Simulation summary

According to revPBE, MnFeNi6 in P4/mmm, #123 (remark: doubtful: it includes the strain energy of another functional's geometry) has a formation energy of -0.1 eV/atom.

At the DFT-PBE level, alpha-NaVO2 (+3% biaxial strain in the (001) plane) (remark: not the ground state) shows a magnetic moment of 0.5 μB/atom.

According to DFT (LDA), SrTi2GeO6 in P4/mmm, #123 (remark: doubtful) has an electron effective mass of 0.56 m_e.

According to SCAN, ZrNiSi2 in Pmn2_1, #31 (-0.5% biaxial strain in the (010) plane) has a density of states within about 0.2 eV of the Fermi level of 0.271 states/eV per atom.

According to DFT (LDA), LiFeZr2O6 in Pmm2, #25 (at 8 GPa) has a density of states within about 0.2 eV of the Fermi level of 0.168 states/eV per atom, a spin polarisation near the Fermi level of -56.98 % and a largest spin moment on one atom of 3.901 μB.

According to DFT-r2SCAN, ordered Hf0.5Zr0.5O2 in R-3m, #166 has a theoretical smallest direct gap of 4.222 eV.

At the PET-OMat-S (machine-learned potential) level, Ta2WC3 in P-3m1, #164 shows an elastic constant C44 of 219.6 GPa, a Poisson's ratio (Hill average) of 0.286, a longitudinal speed of sound in a polycrystal of 6.207 km/s, a transverse speed of sound in a polycrystal of 3.396 km/s and an elastic Debye temperature of 507.3 K.

At the DFT-r2SCAN level, Nb2SnO6 in P-3m1, #164 shows a volume of 11 Å³/atom. Measurements on Nb2SnO6 (C2/c) find a volume of 12.87 Å³/atom (diffraction).

At the PBE0@PBE level, WMo2S6 in Cm (+3% biaxial strain in the (001) plane) shows a theoretical smallest direct gap of 1.504 eV.

According to rev-vdW-DF2, CTe3O in Cm, #8 has a density of 6.136 g/cm³, a mean distance to the nearest neighbour of 2.251 Å, a lattice constant a of 14.35 Å, a lattice constant b of 3.349 Å, a lattice constant c of 9.478 Å and a β of the conventional cell of 102.4 °.

At the DFT (LDA) level, VReS2Se2 in P-6m2, #187 shows a density of states within about 0.2 eV of the Fermi level of 0.912 states/eV per atom and a largest spin moment on one atom of 0.000 μB.

According to WC, Co8Si3Ge in Pm (remark: doubtful: the average over energy may be far from the value at the Fermi level itself, and can even change the other way) has a density of states within about 0.4 eV of the Fermi level of 1.004 states/eV per atom.

At the SCAN level, Fe2PtPd in P4/mmm, #123 (remark: doubtful: it includes the strain energy of another functional's geometry) shows a formation energy of -0.3 eV/atom.

According to vdW-DF-cx, Sn2BiTaO6 in R-3, #148 (on the lattice of Pb2BiTaO6) has a theoretical smallest direct gap of 1.927 eV.

At the PBE+D3(BJ) level, HfZrS2Se2 in Pm, #6 shows a volume of 23 Å³/atom.

According to DFT-PBEsol, ordered AlP0.4As0.6 in I-4m2, #119 (-1% uniaxial strain along [100]) (remark: without LO-TO splitting) has a highest zone-center phonon of 448 cm-1.

According to DFT (LDA), a 2D sheet of germanium selenide (GeSe) has a lowest optical phonon at the zone centre (negative if imaginary) of 67.46 cm⁻¹.

At the DFT-PBEsol level, CSi3 in P3m1 shows a lattice constant a of 3.355 Å, a lattice constant c of 5.923 Å, a density of 2.769 g/cm³, a mean distance to the nearest neighbour of 2.018 Å, a shortest distance from Si to its first shell of neighbours of 1.910 Å and a longest distance from Si to its first shell of neighbours of 2.347 Å.

According to DFT-PBEsol, GeSi2O6 in C222 (-2.4% biaxial strain in the (001) plane) has a volume of 14 Å³/atom.

At the GW (G0W0 from PBE) level, ordered Ge0.5Si0.5S2 in I-4, #82 (-1.5% uniaxial strain along [001]) shows a theoretical smallest direct gap of 4.013 eV.

According to DFT-PBE, TaC in F-43m has an elastic constant C44 of 90.29 GPa, a Poisson's ratio (Hill average) of 0.335, a longitudinal speed of sound in a polycrystal of 5.447 km/s, a transverse speed of sound in a polycrystal of 2.715 km/s and an elastic Debye temperature of 377.1 K. In experiments on TaC (Fm-3m), the Poisson's ratio is 0.24 (298 K) and the Debye temperature is 573 K (from elastic constants, per gram-atom basis, average or preferred value).

According to HSE06@PBE, LiAlW2O8 in P2, #3 (-1.5% biaxial strain in the (100) plane) has a theoretical smallest direct gap of 5.005 eV.

According to PET-OMAD-S+D3(BJ) (machine-learned potential), ordered Cd0.25Hg0.75Br2 in P-42m, #111 (-2% biaxial strain in the (001) plane) has an energy relative to the unstrained cell of 1.029 meV/atom and a mean in-plane stress, positive in tension of -0.304 GPa.

At the PET-MAD-S 1.6 (machine-learned potential) level, Zn2SnPCl3 in P4/mmm, #123 shows a formation energy of -0.7 eV/atom.

According to r2SCAN+D3(BJ), Cd2SnZnO4 in P4mm, #99 has a volume of 14 Å³/atom.

According to MACE-MPA-0 (machine-learned potential), Sc3InO6 in R3, #146 (-3.6% uniaxial strain along [0001]) has an energy relative to the unstrained cell of 9.650 meV/atom and a uniaxial stress, positive in tension of -6.796 GPa.

At the PET-OMat-S+D3(BJ) (machine-learned potential) level, Bi2Te3 in R-3m shows a shear modulus (Hill average) of 17.72 GPa, a Young's modulus (Hill average) of 46.50 GPa, an elastic constant C11 of 66.79 GPa, an elastic constant C12 of 24.52 GPa, an elastic constant C13 of 33.79 GPa and an elastic constant C33 of 54.11 GPa. As measured, it has a shear modulus of 18 GPa (polycrystal, 300 K, resonant ultrasound), a Young's modulus of 32 GPa, a C11 of 68.47 GPa (single crystal, 300 K, sound velocity), a C12 of 21.77 GPa (single crystal, 300 K), a C13 of 27.04 GPa (single crystal, 300 K, sound velocity) and a C33 of 47.7 GPa (280 K, ultrasound).

At the PBE+U level, Na3Mn6O13 in C2/m shows a volume of 11 Å³/atom.

According to SevenNet-0 (machine-learned potential), Ti4NbN5 in R-3m (+1.5% uniaxial strain along [0001]) has a volume of 10 Å³/atom.

According to rev-vdW-DF2, Sn4SSeTe6 in Pm, #6 (remark: doubtful: the cells may differ in a second way, such as a distortion that only some of them made, so their differences needn't come from the stated change) has a density of states within about 0.4 eV of the Fermi level of 0.410 states/eV per atom.

At the DFT-PBE level, RuGe in P2_13, #198 (on the lattice of RuSi) shows a bulk modulus of 284 GPa.

According to PBEsol0, rutile zinc fluoride (+2.25% shear strain between [001] and [100]) has a theoretical band gap of 6.6 eV. Experimentally, unstrained ZnF2 (P42/mnm) has a band gap of 7.0 eV.